According to GGA-PBE, TaNbP2 (P4/mmm) has a DOS within ~0.2 eV of E_F of 0.707 states/eV per atom.

At the GGA-PBE level, Ru3Al (Pm-3n) (remark: doubtful) shows a DOS within ~0.2 eV of E_F of 1.168 states/eV per atom.

According to GGA-PBEsol, PdS (P63/mmc) has a DOS within ~0.2 eV of E_F of 0.483 states/eV per atom, a ⟨v_F⟩ of 4.308 10⁵ m/s, a direction-averaged ω_p of 4.494 eV, a Drude ħω_p (ab-plane component) of 3.615 eV, a Drude plasma energy ħω_p along the c axis of 5.870 eV and a ⟨ρλ⟩ (orientational average) of 14.47 10⁻¹⁶ Ω m².

At the GGA-PBEsol level, rhombohedral Sb (remark: doubtful: the k-mesh, or the interpolation on it, may be too coarse) shows a DOS within ~0.2 eV of E_F of 0.070 states/eV per atom.

According to DFT-LDA, SrBi3 (Pm-3m) (remark: doubtful) has a DOS within ~0.2 eV of E_F of 0.482 states/eV per atom and a ⟨v_F⟩ of 9.192 10⁵ m/s.

At the r²SCAN level, fluorite-type LuH2 shows a DOS within ~0.2 eV of E_F of 0.181 states/eV per atom, a ⟨v_F⟩ of 7.695 10⁵ m/s, a direction-averaged ω_p of 5.276 eV and a ⟨ρλ⟩ (orientational average) of 13.89 10⁻¹⁶ Ω m².

According to r²SCAN, L12 AuCu3 (Pm-3m) has a DOS within ~0.2 eV of E_F of 0.244 states/eV per atom and a ⟨v_F⟩ of 9.198 10⁵ m/s.

According to DFT-LDA, TiCu (P3m1) (remark: doubtful: it relaxed to a cell whose proportions differ from the given one's by over 8%) has a DOS within ~0.2 eV of E_F of 0.778 states/eV per atom and a ⟨v_F⟩ of 2.799 10⁵ m/s.

According to GGA-PBEsol, Rh3Ni (P-6m2) has a DOS within ~0.2 eV of E_F of 1.825 states/eV per atom, a ⟨v_F⟩ of 2.799 10⁵ m/s, a Voigt–Reuss–Hill shear modulus of 105.5 GPa, a Young's modulus (Voigt–Reuss–Hill average) of 280.7 GPa, a second-order elastic constant C11 of 445.6 GPa and a second-order elastic constant C12 of 187.0 GPa.

According to GGA-PBE, Mo2AsB (P-6m2) (on the lattice of Mo2AsP) has a DOS within ~0.2 eV of E_F of 0.465 states/eV per atom and a ⟨v_F⟩ of 3.999 10⁵ m/s.

At the PW91 level, C40 NbSi2 (P6422) shows a DOS within ~0.2 eV of E_F of 0.388 states/eV per atom.

According to GGA-PBE, Nb2Si (P-3m1) has a DOS within ~0.2 eV of E_F of 0.534 states/eV per atom and a ⟨v_F⟩ of 5.459 10⁵ m/s.

According to GGA-PBE, Mo2TaC2N (P-3m1) has a DOS within ~0.2 eV of E_F of 0.473 states/eV per atom.

According to DFT-LDA, LiMgPdSn (F-43m) has a DOS within ~0.2 eV of E_F of 0.261 states/eV per atom and a ⟨v_F⟩ of 9.906 10⁵ m/s.

According to GGA-PBEsol, CaIrSi3 (I4mm) (on the lattice of LaIrSi3) has a DOS within ~0.2 eV of E_F of 0.368 states/eV per atom, a direction-averaged ω_p of 4.358 eV, a Drude ħω_p (ab-plane component) of 4.092 eV, a Drude plasma energy ħω_p along the c axis of 4.846 eV, a ⟨ρλ⟩ (orientational average) of 16.14 10⁻¹⁶ Ω m² and a ρλ perpendicular to the c-axis of 18.51 10⁻¹⁶ Ω m².

At the GGA-PBE level, NbC2 (P6/mmm) (on the lattice of NbB2) shows a DOS within ~0.2 eV of E_F of 0.520 states/eV per atom and a ⟨v_F⟩ of 7.468 10⁵ m/s.

At the r²SCAN level, Mo (Im-3m) shows a DOS within ~0.2 eV of E_F of 0.562 states/eV per atom, a ⟨v_F⟩ of 8.408 10⁵ m/s, a direction-averaged ω_p of 8.653 eV and a ⟨ρλ⟩ (orientational average) of 6.265 10⁻¹⁶ Ω m². When Mo (Im-3m) is measured, the plasma energy is 7.5 eV. When Mo (Im-3m) is measured, the product of resistivity and mean free path is 7.7 10⁻¹⁶ Ω m² (film, 295 K, by Fuchs' model, Fuchs-Sondheimer fit of resistivity against thickness).

At the GGA-PBE level, LaAl2Ge2 (P-3m1) shows a DOS within ~0.2 eV of E_F of 0.371 states/eV per atom.

At the r²SCAN level, TaVN (P3m1) shows a DOS within ~0.2 eV of E_F of 0.488 states/eV per atom, a ⟨v_F⟩ of 4.716 10⁵ m/s, a Voigt–Reuss–Hill shear modulus of 132.3 GPa, a Young's modulus (Voigt–Reuss–Hill average) of 340.7 GPa, a second-order elastic constant C11 of 480.1 GPa and a second-order elastic constant C12 of 127.2 GPa.

According to r²SCAN, fluorite-type PtSn2 (Fm-3m) (-3% uniaxial strain along [111]) has a DOS within ~0.2 eV of E_F of 0.320 states/eV per atom, a ⟨v_F⟩ of 9.013 10⁵ m/s, a direction-averaged ω_p of 5.908 eV, a Drude ħω_p (ab-plane component) of 5.966 eV, a Drude plasma energy ħω_p along the c axis of 5.790 eV and a ⟨ρλ⟩ (orientational average) of 14.44 10⁻¹⁶ Ω m².

At the r²SCAN level, infinite-layer CaCuO2 shows a DOS within ~0.2 eV of E_F of 0.172 states/eV per atom, a ⟨v_F⟩ of 6.823 10⁵ m/s, a direction-averaged ω_p of 4.355 eV, a Drude ħω_p (ab-plane component) of 5.318 eV, a Drude plasma energy ħω_p along the c axis of 0.586 eV and a ⟨ρλ⟩ (orientational average) of 18.50 10⁻¹⁶ Ω m².

According to GGA-PBEsol, A15 Nb3Ir has a DOS within ~0.2 eV of E_F of 0.672 states/eV per atom, a Voigt–Reuss–Hill shear modulus of 109.0 GPa, a Young's modulus (Voigt–Reuss–Hill average) of 284.2 GPa, a second-order elastic constant C11 of 454.3 GPa, a second-order elastic constant C12 of 134.6 GPa and a second-order elastic constant C44 of 84.02 GPa.

At the r²SCAN level, kotulskite (PdTe) (P63/mmc) shows a DOS within ~0.2 eV of E_F of 0.503 states/eV per atom, a ⟨v_F⟩ of 5.777 10⁵ m/s, a direction-averaged ω_p of 5.638 eV, a Drude ħω_p (ab-plane component) of 5.057 eV, a Drude plasma energy ħω_p along the c axis of 6.648 eV and a ⟨ρλ⟩ (orientational average) of 10.43 10⁻¹⁶ Ω m².

At the DFT-LDA level, L21 HfPd2Al (at 8 GPa) shows a DOS within ~0.2 eV of E_F of 0.571 states/eV per atom and a ⟨v_F⟩ of 4.627 10⁵ m/s.

At the GGA-PBEsol level, WVC2 (P-6m2) shows a DOS within ~0.2 eV of E_F of 0.498 states/eV per atom, a ⟨v_F⟩ of 4.807 10⁵ m/s, a Voigt–Reuss–Hill shear modulus of 102.7 GPa, a Young's modulus (Voigt–Reuss–Hill average) of 275.4 GPa, a direction-averaged ω_p of 5.639 eV and a Drude ħω_p (ab-plane component) of 4.347 eV.

At the GGA-PBE level, tetragonal TiH2 (at 2.5 GPa) shows a DOS within ~0.2 eV of E_F of 0.379 states/eV per atom, a ⟨v_F⟩ of 2.507 10⁵ m/s, a direction-averaged ω_p of 3.129 eV, a Drude ħω_p (ab-plane component) of 3.058 eV, a Drude plasma energy ħω_p along the c axis of 3.266 eV and a ⟨ρλ⟩ (orientational average) of 15.51 10⁻¹⁶ Ω m².

According to GGA-PBE, AlB2-type TaB2 (P6/mmm) (at 3 GPa) has a DOS within ~0.2 eV of E_F of 0.349 states/eV per atom and a ⟨v_F⟩ of 8.559 10⁵ m/s.

According to r²SCAN, AgZn (Fd-3m) (on the lattice of LiZn) has a DOS within ~0.2 eV of E_F of 0.220 states/eV per atom and a ⟨v_F⟩ of 15.25 10⁵ m/s.

According to r²SCAN, AlB2-type ZrB2 has a DOS within ~0.2 eV of E_F of 0.095 states/eV per atom, a direction-averaged ω_p of 4.557 eV, a Drude ħω_p (ab-plane component) of 4.619 eV, a Drude plasma energy ħω_p along the c axis of 4.431 eV, a ⟨ρλ⟩ (orientational average) of 22.73 10⁻¹⁶ Ω m² and a ρλ perpendicular to the c-axis of 22.15 10⁻¹⁶ Ω m².

At the PW91 level, AlB2-type YB2 (+1% uniaxial strain along [11-20]) shows a DOS within ~0.2 eV of E_F of 0.318 states/eV per atom and a ⟨v_F⟩ of 6.030 10⁵ m/s.

At the DFT-LDA level, hexagonal close-packed Lu shows a DOS within ~0.2 eV of E_F of 1.593 states/eV per atom and a ⟨v_F⟩ of 3.357 10⁵ m/s.

According to PBE+SOC, HfRuPtSi2 (I-4m2) has a DOS within ~0.2 eV of E_F of 0.350 states/eV per atom.